Q: What does optB88-vdW give for HfTiNS in R3m?
A: The cell volume per atom is 13.4 Å3/atom.

Q: What does DFT (r2SCAN) give for Ta₃B₄ in Immm?
A: The density is 13.49 g/cm3, the ⟨d_NN⟩ is 2.063 Å, the cell parameter a is 3.135 Å, the cell parameter along the b axis is 3.285 Å, the length of lattice vector c is 14.01 Å and the average Ta-site bond length (first coordination sphere) is 2.426 Å.
In the lab, it shows a density of 13.5 g/cm³ (D7b, orthorhombic) and a = 3.133 Å (on the paper's own axes).

Task: estimate the DFT (PBEsol) result for Co₂GaGe in Fm-3m.
Answer: total magnetic moment per atom 0.30 μ_B/atom

Q: What does DFT (PBEsol) give for Mg₂TaN₃ in C2/c?
A: The direction-averaged hole mass m_h (harmonic mean) is 0.594 m₀, the G_VRH is 73.09 GPa, the Hill-averaged Young's modulus is 189.2 GPa, the Hill-averaged Poisson ratio is 0.295 and the longitudinal wave velocity of the polycrystalline aggregate is 6.384 km s⁻¹.

Q: What does DFT (r2SCAN) give for Ba₃CaTe₄ in P4/mmm?
A: The direction-averaged hole mass m_h (harmonic mean) is 0.428 m₀.

Task: estimate the DFT (r2SCAN) result for TaMoCN in Pmn2₁ (on the lattice of TaNbCN).
Answer: electron-phonon coupling constant λ 0.703 and electron mean free path (EMFP) at room temperature 3.258 nm

Task: estimate the DFT (r2SCAN) result for Mg₂Cd₂STe₃ in Cm (at 1 GPa).
Answer: d_max from Mg to its first coordination shell 2.830 Å and relative volume change -2.216 %

Task: estimate the hybrid DFT (HSE06) result for In₂Ga₂P₂SbAs in P2.
Answer: calculated direct band gap 0.599 eV

Task: estimate the hybrid DFT (HSE06) result for Mo₂AlC in P6₃/mmc (on the lattice of Ta2AlC) (remark: without LO-TO splitting).
Answer: highest optical phonon frequency at Γ 609 cm^-1

Task: estimate the hybrid DFT (HSE06) result for LaAuSi in Pmmm.
Answer: calculated band gap 0.00 eV

Q: What does DFT (r2SCAN) give for AlBAsSb in Pmm2 (-1% biaxial strain in the (001) plane)?
A: The cell volume per atom is 20.6 Å3/atom.

Q: What does LAK give for Ba₂CrNbS₅O in I4mm (remark: not the ground state)?
A: The density of states within about 0.4 eV of the Fermi energy is 0.138 states/eV per atom, the spin polarisation of the electronic states near the Fermi level is 4.14 % and the highest spin moment of any atom is 2.921 μ_B.

Task: estimate the DFT (PBEsol) result for YZr₂B₆ in P6/mmm.
Answer: cell volume per atom 10.6 Å3/atom

Q: What does hybrid DFT (HSE06) give for V₂BC in Amm2 (on the lattice of Ti2BC)?
A: The density of states within about 0.2 eV of the Fermi energy is 0.443 states/eV per atom and the average band velocity magnitude at E_F is 4.451 10⁵ m/s.

Task: estimate the r2SCAN+D3(BJ) result for Ge₂AsPSe₂ in P-1 (remark: doubtful).
Answer: CBM effective mass 0.58 m₀

Q: What does DFT (r2SCAN) give for Cd5STe4 in R3m (+0.8% uniaxial strain along [1-100])?
A: The lowest zone-center optical phonon frequency (negative if imaginary) is 21.19 cm^-1.

Task: estimate the LC-ωPBE result for Rb4Br3I in Cmmm.
Answer: cell volume per atom 44.2 Å3/atom

Q: What does r2SCAN+D3(BJ) give for carbon bisulfide in Cmce (at 3 GPa)?
A: The calculated direct band gap is 2.584 eV.

Task: estimate the DFT (r2SCAN) result for NaLi₂AgI₄ in I-42m (-1.5% uniaxial strain along [110]).
Answer: ⟨ε_⊥⟩ 0.568 %

Task: estimate the r2SCAN+D3(BJ) result for Cs2Cd2OSe2 in C2/m.
Answer: direction-averaged hole mass m_h (harmonic mean) 0.732 m₀

Q: What does PET-OMat-S (machine-learned potential) give for Mg₂ZnSTe₂ in Imm2?
A: The G_VRH is 16.30 GPa, the Hill-averaged Young's modulus is 43.26 GPa, the Hill-averaged Poisson ratio is 0.327, the longitudinal wave velocity of the polycrystalline aggregate is 4.061 km s⁻¹, the transverse elastic wave velocity in the polycrystal is 2.061 km s⁻¹ and the Debye temperature Θ_D from the average sound velocity is 224.0 K.

Task: estimate the DFT (PBEsol) result for Ta5Mo in C2/m.
Answer: lowest zone-center optical phonon frequency (negative if imaginary) 107.1 cm^-1

Task: estimate the DFT (PBEsol) result for calcite calcium carbonate in R-3c (at 2.5 GPa).
Answer: G_VRH 33.39 GPa, Hill-averaged Young's modulus 89.46 GPa, single-crystal elastic constant C11 173.9 GPa, single-crystal elastic constant C12 77.51 GPa and single-crystal elastic constant C13 72.07 GPa
In experiments on CaCO3 (R-3c) at ambient pressure, the shear modulus is 32 GPa (295 K, Voigt-Reuss-Hill average of measured elastic constants). In experiments on CaCO3 (calcite, R-3c) at ambient pressure, the Young's modulus is 84.3 GPa, the C11 is 147.97 GPa (single crystal, 298 K), the C12 is 57.1 GPa (single crystal, 298 K) and the C13 is 51.1 GPa.

Task: estimate the PBEsol+DMFT result for NaVI₃ in P6₃/mmc (remark: not the ground state).
Answer: largest screened d-shell local moment in the paramagnetic phase 3.002 μ_B and max. d-shell μ_inst 3.093 μ_B